First-principles data

DFT (PBE) run on rock-salt SrO (space group Fm-3m) finished: VRH Poisson's ratio = 0.232, polycrystalline longitudinal elastic wave velocity vl = 5.687 km/s, transverse acoustic velocity vT in polycrystalline form = 3.359 km/s, ΘD (elastic) = 426.6 K; vs measured: Poisson's ratio 0.212 (rock salt, single crystal, 300 K, Hill average from single-crystal constants, ultrasonic pulse), longitudinal speed of sound 5.771 km/s (rock salt, single crystal, 298 K, Hill average from single-crystal constants, ultrasonic pulse), transverse speed of sound 3.423 km/s (rock salt, single crystal, 298 K, Hill average from single-crystal constants, ultrasonic pulse), Debye temperature 438.5 K (rock salt, 296 K, from elastic constants, Hill average of single-crystal elastic constants, ultrasonic pulse)
DFT (PBEsol) run on antifluorite K2S, under 2 GPa finished: VRH Poisson's ratio = 0.345, polycrystalline longitudinal elastic wave velocity vl = 4.584 km/s, transverse acoustic velocity vT in polycrystalline form = 2.227 km/s, ΘD (elastic) = 239.7 K
DFT (PBEsol) run on clausthalite (PbSe) finished: VRH Poisson's ratio = 0.263, polycrystalline longitudinal elastic wave velocity vl = 3.358 km/s, transverse acoustic velocity vT in polycrystalline form = 1.904 km/s, ΘD (elastic) = 206.6 K; vs measured: Poisson's ratio 0.29 (300 K, from measured sound speeds, ultrasonic pulse-echo), longitudinal speed of sound 3220 m/s, or 3.22 km/s (NaCl type), transverse speed of sound 1750 m/s (300 K, ultrasonic pulse-echo), Debye temperature 138 K (200 K, calorimetric)
r2SCAN meta-GGA run on WMoIrAg (space group Pmm2) finished: VRH Poisson's ratio = 0.311, polycrystalline longitudinal elastic wave velocity vl = 5.215 km/s, transverse acoustic velocity vT in polycrystalline form = 2.733 km/s, ΘD (elastic) = 366.4 K
DFT (PBEsol) run on B1 LaAs finished: VRH Poisson's ratio = 0.256, polycrystalline longitudinal elastic wave velocity vl = 4.509 km/s, transverse acoustic velocity vT in polycrystalline form = 2.583 km/s, ΘD (elastic) = 279.7 K
DFT (PBEsol) run on cubic Li3Sb, +1.6% [110] uniaxial strain finished: VRH Poisson's ratio = 0.176, polycrystalline longitudinal elastic wave velocity vl = 4.472 km/s, transverse acoustic velocity vT in polycrystalline form = 2.804 km/s, ΘD (elastic) = 355.9 K
DFT (PBEsol) run on TiMoCu2 (space group Pmmm) finished: VRH Poisson's ratio = 0.349, polycrystalline longitudinal elastic wave velocity vl = 5.590 km/s, transverse acoustic velocity vT in polycrystalline form = 2.691 km/s, ΘD (elastic) = 379.3 K
DFT (PBEsol) run on cubic perovskite KMgF3 finished: VRH Poisson's ratio = 0.234, polycrystalline longitudinal elastic wave velocity vl = 6.559 km/s, transverse acoustic velocity vT in polycrystalline form = 3.863 km/s, ΘD (elastic) = 546.5 K; vs measured: Poisson's ratio 0.234 (perovskite, single crystal, 298 K, Hill average of single-crystal constants, ultrasonic pulse), longitudinal speed of sound 6.669 km/s (cubic perovskite, 293 K, Hill average of single-crystal elastic constants, ultrasonic pulse), transverse speed of sound 3.938 km/s (cubic perovskite, 298 K, Hill average of single-crystal elastic constants, ultrasonic pulse), Debye temperature 547 K (295 K, from elastic constants, from the room-temperature average sound velocity listed by Poirier)
DFT (PBEsol) run on rock salt AgBr (space group Fm-3m) finished: VRH Poisson's ratio = 0.406, polycrystalline longitudinal elastic wave velocity vl = 3.124 km/s, transverse acoustic velocity vT in polycrystalline form = 1.245 km/s, ΘD (elastic) = 148.1 K; vs measured: Poisson's ratio 0.399, longitudinal speed of sound 2.9 km/s, Debye temperature 145 K (single crystal)
DFT (PBEsol) run on diamond-cubic Ge (space group Fd-3m), under 4 GPa finished: VRH Poisson's ratio = 0.251, polycrystalline longitudinal elastic wave velocity vl = 5.291 km/s, transverse acoustic velocity vT in polycrystalline form = 3.053 km/s, ΘD (elastic) = 362.1 K; vs measured: Ge (Fd-3m) at ambient pressure: Poisson's ratio 0.27 (298 K), longitudinal speed of sound 5400 m/s, or 5.4 km/s (low frequency), Debye temperature 374 K (compiled low-temperature limit); Ge (cubic, Fd-3m) at ambient pressure: transverse speed of sound 3.207 km/s (0 K)
DFT (PBEsol) run on B2 OsAl finished: VRH Poisson's ratio = 0.285, polycrystalline longitudinal elastic wave velocity vl = 5.640 km/s, transverse acoustic velocity vT in polycrystalline form = 3.094 km/s, ΘD (elastic) = 432.0 K
DFT (PBEsol) run on maldonite (Au2Bi) finished: VRH Poisson's ratio = 0.392, polycrystalline longitudinal elastic wave velocity vl = 3.178 km/s, transverse acoustic velocity vT in polycrystalline form = 1.339 km/s, ΘD (elastic) = 163.8 K; vs measured: Debye temperature 153 K (cubic Laves phase, single crystal, calorimetric, low-temperature heat capacity)
PBE+D3(BJ) run on B1 LiCl finished: VRH Poisson's ratio = 0.199, polycrystalline longitudinal elastic wave velocity vl = 5.861 km/s, transverse acoustic velocity vT in polycrystalline form = 3.592 km/s, ΘD (elastic) = 467.4 K; vs measured: Poisson's ratio 0.217 (rock salt, 300 K, Hill average of measured single-crystal constants, ultrasonic pulse), longitudinal speed of sound 5.256 km/s (rock salt, 295 K, Hill average of single-crystal constants, ultrasonic pulse), transverse speed of sound 3.046 km/s (rock salt, 295 K, Hill average of measured single-crystal constants, ultrasonic pulse), Debye temperature 398 K (300 K, from elastic constants, elastic origin inferred)
DFT-LDA run on rock-salt SrTe (space group Fm-3m) finished: VRH Poisson's ratio = 0.249, polycrystalline longitudinal elastic wave velocity vl = 3.718 km/s, transverse acoustic velocity vT in polycrystalline form = 2.150 km/s, ΘD (elastic) = 217.7 K
PET-OMAD-S (machine-learned potential) run on AlN (space group F-43m) finished: VRH Poisson's ratio = 0.253, polycrystalline longitudinal elastic wave velocity vl = 10.35 km/s, transverse acoustic velocity vT in polycrystalline form = 5.948 km/s, ΘD (elastic) = 898.2 K; vs measured: AlN (P63mc): Poisson's ratio 0.237 (isotropic average of measured elastic constants), longitudinal speed of sound 10.45 km/s (ceramic, sintered, 1-2% porosity, typical value), transverse speed of sound 6280 m/s (ceramic); AlN (wurtzite, P63mc): Debye temperature 950 K (0 K, calorimetric)
DFT (PBEsol) run on cubic Cu3SbTe4 (space group P-43m) finished: VRH Poisson's ratio = 0.319, polycrystalline longitudinal elastic wave velocity vl = 3.387 km/s, transverse acoustic velocity vT in polycrystalline form = 1.746 km/s, ΘD (elastic) = 202.1 K